Simulation summary

## O6Pb2ScTa (P4/mcc, no. 124)
r2SCAN results
volume: 13.4 Å3/atom

## Nb2ReS6 (Cm)
HSE06+D3(BJ) results
volume: 17.1 Å3/atom

## CrF6W (R-3, no. 148)
PBEsol results
remark: doubtful
volume: 13.6 Å3/atom

## Co2Mn3Ni2Pt (Fmm2, no. 42), +2.4% biaxial strain in the (001) plane
r2SCAN results
remark: doubtful: it relaxed to a cell whose proportions differ from the given one's by over 8%
volume: 12.9 Å3/atom

## C3Pb5Si4 (Pm, no. 6)
PBEsol results
volume: 22.7 Å3/atom

## Ba2Pd3SiZn4 (C222, no. 21)
HSE12s results
volume: 21.5 Å3/atom

## BaCu2O2 (I41/amd, no. 141), +2% biaxial strain in the (001) plane
optB88-vdW results
volume: 17.2 Å3/atom
lab value: unstrained BaCu2O2 (I41/amd): volume 16.48 Å³/atom (diffraction)

## NiRh6V5 (Immm, no. 71), -3% uniaxial strain along [100]
PBEsol results
volume: 12.9 Å3/atom

## silicon(IV) oxide (P6322, no. 182), -0.8% uniaxial strain along [0001]
rigid-ion Morse (force field) results
remark: doubtful
volume: 16.9 Å3/atom
lab value: unstrained SiO2 (P3221): volume 12.56 Å³/atom (diffraction)

## Mg3LuSc2N3O3 (C2/m)
SevenNet-0 (machine-learned potential) results
volume: 11.3 Å3/atom

## C14H10B2Cl4O4 (P-1, no. 2)
rVV10 results
volume: 11.8 Å3/atom

## FGaN (C2/m, no. 12)
LDA results
volume: 16.2 Å3/atom

## Co2Ge3Hf3W (Amm2, no. 38)
HSE06 results
volume: 15.6 Å3/atom

## Li2PbRaSe4 (I-42m, no. 121)
HSE06 results
volume: 28.7 Å3/atom

## Fe5Mn (Amm2, no. 38)
PET-OMat-S (machine-learned potential) results
volume: 10.2 Å3/atom

## CaNbO2 (R-3m, no. 166)
PET-OMat-S (machine-learned potential) results
volume: 12.0 Å3/atom